{"compound": "scheelite-type yttrium orthovanadate", "lab value": "YVO4 (I41/amd): volume = 13.28 Å³/atom (diffraction)", "method": "optB88-vdW", "mean atomic volume [Å3/atom]": 12.0}
{"compound": "Te2O2SeS", "space_group": "Pm", "method": "MACE-MPA-0+D3(BJ) (machine-learned potential)", "mean atomic volume [Å3/atom]": 20.5}